Within r2SCAN+D3(BJ), lithium sulfide (LiS) (Fm-3m, #225) is found to have a formation energy of -0.7 eV per atom. Within PET-OMat-S (machine-learned potential), Sc4Ir2Zn intermetallic (R-3m, #166) is found to have a shear modulus (VRH average) of 31.83 GPa, a Young's modulus E in the Hill approximation of 86.84 GPa, a Voigt-Reuss-Hill Poisson ratio ν_VRH of 0.364, a polycrystalline longitudinal sound velocity of 4.388 km s⁻¹, a transverse elastic wave velocity in the polycrystal of 2.029 km s⁻¹ and an elastic-constant Debye temperature TD of 253.6 K. Within DFT (PBEsol), CaLaAgSe3 (P21/m) is found to have a formation energy of -1.5 eV per atom. Within rVV10, indium gallium zinc oxide (InGaZnO4) (R3m, #160) (remark: doubtful: it includes the strain energy of another functional's geometry) is found to have a formation energy of -1.8 eV per atom. Within optB88-vdW, nickel telluride (Ni3Te4) (R-3m, #166) (at a pressure of 10 GPa) is found to have an average DOS within approximately ±0.2 eV of the Fermi level of 0.656 states/eV per atom. HgAsP (P3m1, #156) was studied in PET-OMat-S (machine-learned potential) (remark: doubtful: it relaxed to a cell whose proportions differ from the given one's by over 8%), where its formation energy equals 0.0 eV per atom. barium calcium phosphide (BaCaP) (P4/nmm, #129) was studied in mBEEF, where its formation energy equals -0.9 eV per atom. lithium aluminum tantalum oxide (LiAl2TaO6) (R-3, #148) was studied in DFT (PBEsol), where its CBM effective mass equals 1.50 m0. zirconium niobium vanadium nitride (ZrNbVN3) (Imm2, #44) (-0.8% isotropic strain within the (001) plane) was studied in rSCAN, where its average DOS within approximately ±0.2 eV of the Fermi level equals 0.396 states/eV per atom, its spin polarisation near the Fermi level equals 24.81 % and its maximum local spin moment equals 1.811 μ_B. Pt4ZrS7Se3 (P3m1, #156) was studied in HSE06 hybrid DFT (remark: doubtful: the smearing may have much effect on the result), where its theoretical Eg (direct) equals 1.162 eV. Within SCAN, Na2SiSe3 (Cmc21) (remark: doubtful: the cell isn't fully relaxed) is found to have a CBM effective mass of 0.33 m0. C4H8N2O4 (C2/m, #12) was studied in HSE06+D3 (remark: doubtful: two programs disagree under rVV10), where its cell parameter along the c axis equals 4.228 angstrom. Measurements on it find a = 8.205, b = 10.506, c = 4.146 Å (X-ray diffraction, on the paper's own axes).